When CaCrRh2 [P4/mmm] (at 3 GPa) is calculated with PBEsol+SOC, the density of states within about 0.2 eV of the Fermi energy is 0.802 states/eV per atom, the highest spin magnetic moment among all atomic sites is 1.867 Bohr magnetons and the magnitude of the largest atomic orbital magnetic moment is 0.026 Bohr magnetons.

When Mg₃Pd₄Al₂ [P-3m1, #164] is calculated with revTPSS (remark: doubtful: it includes the strain energy of another functional's geometry), the E_f is -0.69 eV/atom.

When Ta₂Mn₃Al [Cmmm, #65] is calculated with PBEsol+DMFT, the computed electronic band gap is 0.00 eV.

We ran DFT-r2SCAN on monoclinic nickel tungstate (at p = 4 GPa) and found that its electron effective mass m* is 1.00 m_0.

We ran SevenNet-l3i5 (machine-learned potential) on Zn₄HfGeO₈ [C2/m, #12] and found that its volume is 11.6 Å³/atom.

When Fe₅Pt₄Ni [Pmmm, #47] is calculated with DFT (LDA), the min. optical phonon freq. at Γ (imag. as negative) is 45.29 cm-1.

We ran v2-sregTM on CdMgSSe [R3m, #160] and found that its computed minimum direct band gap is 1.494 eV.

When PbSnZnSe₃ [I4mm, #107] (at p = 3 GPa) is calculated with DFT-r2SCAN (remark: doubtful: the average over energy may be far from the value at the Fermi level itself, and can even change the other way), the density of states within about 0.2 eV of the Fermi energy is 0.097 states/eV per atom.

We ran DFT-HSE06 on RbKP6 [P4/mcc] and found that its E_f is 0.12 eV/atom.

We ran PET-MAD-S 1.6 (machine-learned potential) on PdInF₆ [P2/c, #13] and found that its volume is 13.6 Å³/atom.

We ran DFT-r2SCAN on La₅As₄Sb [I4/mmm, #139] and found that its density of states within about 0.2 eV of the Fermi energy is 0.052 states/eV per atom.

When RbKAg₂Te₂ [P-3m1, #164] is calculated with DFT-r2SCAN, the E_f is -0.77 eV/atom.

When ZrSn₂PtSe₈ [P2/m, #10] is calculated with rev-vdW-DF2, the E_f is -0.55 eV/atom.

We ran DD-r2SCANH on lanthanum copper oxytelluride [P4/nmm, #129] and found that its computed minimum direct band gap is 2.368 eV. Measurements on it find a band gap of 2.4 eV (powder, optical measurement).

When Fe₈Si [I4/mmm, #139] (spin polarisation off) is calculated with OFR2, the density of states within about 0.4 eV of the Fermi energy is 1.479 states/eV per atom.

We ran DFT-r2SCAN on Mn2FePtPd2 [P4mm] (+1.5% uniaxial strain along [110]) (remark: not the ground state) and found that its volume is 14.7 Å³/atom.